DFT results

* Ta$_6$NbMn$_6$C$_8$ [P6/m]: PBE unit-cell parameter a 9.579 Å, cell parameter along the c axis 2.989 Å
* NaCl-type CaSe, at p = 0.5 GPa: PBE unit-cell parameter a 5.938 Å, ρ$_{calc}$ 3.777 g/cm³, mean nearest-neighbor separation 2.969 Å, average distance from the Se site to its 6 nearest neighbors 2.969 Å; vs lab value: CaSe (Fm-3m): a = 5.91 Å (host lattice for dilute Eu2+ doping); CaSe (Fm-3m) at ambient pressure: density = 3.8 g/cm³
* Cu$_3$Al$_5$ [Pm], (001) in-plane biaxial strain of -1.2%: PBE unit-cell parameter a 4.524 Å, b-axis lattice constant 2.760 Å, cell parameter along the c axis 9.322 Å, ρ$_{calc}$ 4.722 g/cm³, mean nearest-neighbor separation 2.621 Å, minimum first-shell coordination distance d$_{min}$ of Al 2.575 Å
* Cd$_2$TiSnO$_6$ [R3], (0001) in-plane biaxial strain of +1.6%: r²SCAN unit-cell parameter a 5.474 Å, cell parameter along the c axis 14.72 Å, ρ$_{calc}$ 6.359 g/cm³, mean nearest-neighbor separation 2.042 Å, minimum first-shell coordination distance d$_{min}$ of O 1.929 Å, longest O bond length in the first coordination shell 2.411 Å
* ZnV$_2$O$_6$ [C2], ε_[001] = +1%, uniaxial: PBEsol unit-cell parameter a 9.816 Å, b-axis lattice constant 3.595 Å, cell parameter along the c axis 6.800 Å, ρ$_{calc}$ 3.666 g/cm³, mean nearest-neighbor separation 1.737 Å, minimum first-shell coordination distance d$_{min}$ of V 1.658 Å; vs lab value: unstrained ZnV2O6 (C2): density = 4350 kg/m³
* ordered ZnGa$_{0.5}$Al$_{1.5}$O$_4$ [Cm], (010) in-plane biaxial strain of -3%: LDA unit-cell parameter a 16.44 Å, b-axis lattice constant 3.171 Å, cell parameter along the c axis 5.150 Å, ρ$_{calc}$ 5.091 g/cm³, mean nearest-neighbor separation 1.857 Å, minimum first-shell coordination distance d$_{min}$ of Ga 1.804 Å
* ordered Sn$_{0.5}$Ge$_{0.5}$Se$_{0.5}$Te$_{0.5}$ [R3m]: PBE unit-cell parameter a 4.240 Å, cell parameter along the c axis 21.70 Å, ρ$_{calc}$ 5.866 g/cm³, mean nearest-neighbor separation 2.867 Å, minimum first-shell coordination distance d$_{min}$ of Se 2.864 Å, longest Se bond length in the first coordination shell 3.110 Å
* Zn$_6$SeS$_2$Te$_3$ [P31m], (0001) in-plane biaxial strain of +1.6%: PBEsol unit-cell parameter a 7.158 Å, cell parameter along the c axis 6.629 Å, ρ$_{calc}$ 5.183 g/cm³, mean nearest-neighbor separation 2.433 Å, minimum first-shell coordination distance d$_{min}$ of Zn 2.322 Å, longest Zn bond length in the first coordination shell 2.632 Å
* Nb$_4$C$_3$Si MAX phase: PBEsol unit-cell parameter a 3.156 Å, cell parameter along the c axis 22.87 Å, ρ$_{calc}$ 7.336 g/cm³, mean nearest-neighbor separation 2.255 Å
* Pb$_3$ZrTi$_2$O$_9$ [Pmm2], (010) in-plane biaxial strain of -1.5%: PBEsol unit-cell parameter a 3.904 Å, b-axis lattice constant 11.91 Å, cell parameter along the c axis 4.207 Å, ρ$_{calc}$ 8.083 g/cm³, mean nearest-neighbor separation 2.022 Å, minimum first-shell coordination distance d$_{min}$ of Zr 1.958 Å
* ScPb$_2$NbO$_6$ [Pmm2], (010) in-plane biaxial strain of -4.5%: PBE unit-cell parameter a 3.826 Å, b-axis lattice constant 8.354 Å, cell parameter along the c axis 4.283 Å, ρ$_{calc}$ 7.864 g/cm³, mean nearest-neighbor separation 2.031 Å, minimum first-shell coordination distance d$_{min}$ of Sc 1.959 Å
* ordered Ta$_{0.5}$Nb$_{0.5}$Te$_4$ [P422]: PBE unit-cell parameter a 6.610 Å, cell parameter along the c axis 6.914 Å, ρ$_{calc}$ 7.118 g/cm³, mean nearest-neighbor separation 2.895 Å
* AuSbV$_2$O$_7$ [C2], (001) in-plane biaxial strain of -1.5%: PBEsol unit-cell parameter a 7.241 Å, b-axis lattice constant 8.592 Å, cell parameter along the c axis 5.239 Å, ρ$_{calc}$ 5.560 g/cm³, mean nearest-neighbor separation 1.764 Å, minimum first-shell coordination distance d$_{min}$ of Au 2.001 Å
* Cd4ZnO5 [R-3m], +1.6% biaxial strain in the (0001) plane: PBEsol unit-cell parameter a 3.312 Å, cell parameter along the c axis 39.60 Å, ρ$_{calc}$ 7.882 g/cm³, mean nearest-neighbor separation 2.308 Å, minimum first-shell coordination distance d$_{min}$ of Zn 2.211 Å, longest Zn bond length in the first coordination shell 2.211 Å
* hcp Ti: PBEsol unit-cell parameter a 2.901 Å, cell parameter along the c axis 4.588 Å, ρ$_{calc}$ 4.755 g/cm³, mean nearest-neighbor separation 2.840 Å, shortest interatomic distance involving Ti 2.840 Å; vs lab value: a = 2.95, c = 4.684 Å (α, hP2, 298 K), density = 4.51 g/cm³ (hex)
* Mn3PtNi2Sb3 [P3m1], -1% biaxial strain in the (0001) plane: PBEsol unit-cell parameter a 4.141 Å, cell parameter along the c axis 10.43 Å, ρ$_{calc}$ 9.033 g/cm³, mean nearest-neighbor separation 2.523 Å, minimum first-shell coordination distance d$_{min}$ of Mn 2.507 Å, longest Mn bond length in the first coordination shell 2.917 Å
* K$_2$Ni$_2$Ta$_4$O$_{13}$ [C2/m]: PBE+U unit-cell parameter a 15.96 Å, b-axis lattice constant 3.935 Å, cell parameter along the c axis 9.541 Å, β (conventional cell) 99.80 degrees
* cubic Ag2O [Pn-3m]: PBEsol unit-cell parameter a 4.710 Å, ρ$_{calc}$ 7.368 g/cm³, mean nearest-neighbor separation 2.039 Å; vs lab value: a = 4.73 Å (cuprite type), density = 7.1 g/cm³ (293 to 298 K)
* CrAlB$_3$ [Cm], (001) in-plane biaxial strain of -2%: PBEsol unit-cell parameter a 7.165 Å, b-axis lattice constant 2.881 Å, cell parameter along the c axis 4.743 Å, ρ$_{calc}$ 4.275 g/cm³, mean nearest-neighbor separation 1.917 Å, minimum first-shell coordination distance d$_{min}$ of Al 2.191 Å
* Gd2Mn3Fe12Cu2 [R-3m]: PBE+U unit-cell parameter a 8.440 Å, cell parameter along the c axis 12.32 Å
* IrPt$_2$NiSi$_2$ [R$\bar{3}$m]: LDA unit-cell parameter a 3.364 Å, cell parameter along the c axis 26.55 Å, ρ$_{calc}$ 13.35 g/cm³, mean nearest-neighbor separation 2.386 Å, minimum first-shell coordination distance d$_{min}$ of Ir 2.695 Å, longest Ir bond length in the first coordination shell 2.695 Å
* ordered Na$_{0.75}$Li$_{0.25}$NbO$_3$ [C2], (001) in-plane biaxial strain of -1.5%: r²SCAN unit-cell parameter a 5.472 Å, b-axis lattice constant 8.884 Å, cell parameter along the c axis 10.82 Å, ρ$_{calc}$ 4.039 g/cm³, mean nearest-neighbor separation 1.966 Å, minimum first-shell coordination distance d$_{min}$ of O 1.871 Å
* ordered K$_3$Ta$_{0.5}$Nb$_{0.5}$O$_8$ [C2]: PBE unit-cell parameter a 10.63 Å, b-axis lattice constant 6.900 Å, cell parameter along the c axis 10.62 Å, ρ$_{calc}$ 3.300 g/cm³, mean nearest-neighbor separation 1.862 Å, β (conventional cell) 99.01 degrees
* ordered Zr$_{0.25}$Ti$_{0.75}$N [C2/m], (010) in-plane biaxial strain of +1%: PBE unit-cell parameter a 10.28 Å, b-axis lattice constant 3.053 Å, cell parameter along the c axis 5.396 Å, ρ$_{calc}$ 5.793 g/cm³, mean nearest-neighbor separation 2.126 Å, minimum first-shell coordination distance d$_{min}$ of Ti 2.092 Å
* CdCr$_3$Ni$_8$O$_{16}$ [P$\bar{4}$m2]: PBE+U unit-cell parameter a 5.948 Å, cell parameter along the c axis 8.515 Å
* InGaAlN$_3$ [Cm], ε_[100] = +3%, uniaxial: PBE unit-cell parameter a 12.47 Å, b-axis lattice constant 3.277 Å, cell parameter along the c axis 7.844 Å, ρ$_{calc}$ 5.445 g/cm³, mean nearest-neighbor separation 1.978 Å, minimum first-shell coordination distance d$_{min}$ of Ga 1.968 Å
* O3-NaTiS2 [R-3m]: PBE unit-cell parameter a 3.564 Å, cell parameter along the c axis 20.10 Å, ρ$_{calc}$ 3.042 g/cm³, mean nearest-neighbor separation 2.579 Å; vs lab value: a = 3.469, c = 20.58 Å (diffraction)
* ZrO$_2$ [Pca2$_1$], ε_[001] = +2.4%, uniaxial: PBEsol unit-cell parameter a 5.234 Å, b-axis lattice constant 5.022 Å, cell parameter along the c axis 5.195 Å, ρ$_{calc}$ 5.994 g/cm³, mean nearest-neighbor separation 2.070 Å, minimum first-shell coordination distance d$_{min}$ of O 2.036 Å; vs lab value: ZrO2 (Pca21): a = 5.26, b = 5.068, c = 5.077 Å (diffraction, on the paper's own axes); unstrained ZrO2 (phase not stated): density = 6.1 g/cm³ (ceramic, approximate value)
* ZrNiAl-type HfRuP, (11$\bar{2}$0) in-plane biaxial strain of -1%: PBEsol unit-cell parameter a 6.335 Å, cell parameter along the c axis 3.706 Å, ρ$_{calc}$ 11.90 g/cm³, mean nearest-neighbor separation 2.497 Å, minimum first-shell coordination distance d$_{min}$ of Hf 2.642 Å, longest Hf bond length in the first coordination shell 3.346 Å; vs lab value: unstrained HfRuP (P-62m): a = 6.414, c = 3.753 Å (powder X-ray diffraction)
* Cu$_4$CoNiSn$_2$ [Amm2]: PBE unit-cell parameter a 4.323 Å, b-axis lattice constant 5.347 Å, cell parameter along the c axis 9.593 Å, ρ$_{calc}$ 9.123 g/cm³, mean nearest-neighbor separation 2.579 Å, minimum first-shell coordination distance d$_{min}$ of Cu 2.525 Å
* In$_4$NP$_2$As [R3m]: PBE unit-cell parameter a 4.091 Å, cell parameter along the c axis 40.43 Å, ρ$_{calc}$ 5.186 g/cm³, mean nearest-neighbor separation 2.447 Å
* LuTaO$_4$ [P2/c], (001) in-plane biaxial strain of -1.5%: PBE unit-cell parameter a 4.931 Å, b-axis lattice constant 5.669 Å, cell parameter along the c axis 5.303 Å, ρ$_{calc}$ 9.431 g/cm³, mean nearest-neighbor separation 1.977 Å, minimum first-shell coordination distance d$_{min}$ of Lu 2.182 Å; vs lab value: LuTaO4 (M'-type fergusonite, P2/a, P2/c): a = 5.237, b = 5.424, c = 5.058 Å (ceramic, P2/a setting, powder XRD, on the paper's own axes); unstrained LuTaO4 (phase not stated): density = 9.75 g/cm³